DFT results

Crystal  Space group  Case  lab value  Method  Remark  Result
Zr8FeNiCo2  P422  -  -  DFT-r2SCAN  -  volumetric mass density 7.210 g/cc; nearest-neighbor distance averaged over all atoms 2.693 Å; lattice constant a 6.309 Å; c-axis lattice parameter 5.567 Å; mean bond length at the Fe site for 10-fold coordination 2.703 Å; mean bond length at the Ni site for 10-fold coordination 2.752 Å
Ti6CN5  #155  -  -  PBEsol+DMFT  -  largest lasting magnetic moment of any d shell in the paramagnetic regime 0.192 Bohr magnetons; largest instantaneous d-electron local moment 1.446 Bohr magnetons; quasiparticle mass renormalisation 1.248
Co2ZrCa  #123  with the lattice vectors of CaZrIr2  -  DFT-HSE06  doubtful; without LO-TO splitting  highest optical phonon frequency at Γ 210 1/cm
Al2Pt2La  #123  -  -  DFT-HSE06  -  cell volume per atom 19.7 Å3/atom
Ag2Nb3  #139  -  -  DFT-HSE06  -  cell volume per atom 17.6 Å3/atom
GeS2  #92  -  GeS2 (I-42d): volume = 22.88 Å³/atom (diffraction)  r2SCAN+rVV10  -  cell volume per atom 23.1 Å3/atom
Sn2BO3Br  #150  -  -  DFT-r2SCAN  -  cell volume per atom 19.5 Å3/atom
Rh3P2  #115  -  -  DFT-PBEsol  -  mean density of states in a window of roughly ±0.2 eV centred on E_F 0.500 states/eV per atom; unscreened plasma energy averaged over polarisation directions 3.680 eV; intraband plasma frequency ω_p (E ∥ ab) 3.518 eV; unscreened plasma frequency along c 3.985 eV; ρ_0λ averaged over transport directions 14.79 10⁻¹⁶ Ω m²; ab-plane ρ × λ 15.50 10⁻¹⁶ Ω m²
Ir2RhSc  #123  -  -  DFT-HSE06  without LO-TO splitting  highest optical phonon frequency at Γ 254 1/cm
CdZn3O4  P-4m2  -  -  DFT-PBEsol  -  lowest optical phonon frequency at Γ (imaginary shown as negative) 63.24 1/cm; lattice thermal conductivity at 300 K, averaged over x, y and z 14.87 W/(m K); κ_L perpendicular to c at 300 K 18.05 W/(m K); direction-averaged lattice contribution to the thermal conductivity at 300 K with every element isotopically pure 15.79 W/(m K)
Zn3CdMg2O6  #156  +1.6% (10-10) biaxial strain, out-of-plane dimension fixed  -  DFT-HSE06  -  computed E_g^dir 2.788 eV
10H-SiC  P3m1  +0.5% uniaxial strain along [0001]  unstrained SiC (4H): band gap = 3.2 eV (approximate value)  PBE0-1/3  -  computed bandgap 4.23 eV
rock-salt CdS  Fm-3m  +0.5% biaxial strain in the (110) plane  -  DFT-PBEsol  -  E(ε) − E(0) 0.292 meV per atom; mean in-plane stress (negative in compression) 0.690 GPa
AlCu2Ta  #225  -  -  DFT-PBEsol  -  compression modulus 175 GPa
AgLa2  #139  -  -  DFT-r2SCAN  -  mean magnitude of the group velocity on the Fermi surface 2.823 10⁵ m/s; unscreened plasma energy averaged over polarisation directions 3.786 eV; intraband plasma frequency ω_p (E ∥ ab) 3.817 eV; unscreened plasma frequency along c 3.723 eV; ρ_0λ averaged over transport directions 14.14 10⁻¹⁶ Ω m²; ab-plane ρ × λ 14.80 10⁻¹⁶ Ω m²
AgAuS  P21/m  +2% biaxial strain in the (100) plane, other dimensions held  -  rVV10  without LO-TO splitting  highest optical phonon frequency at Γ 284 1/cm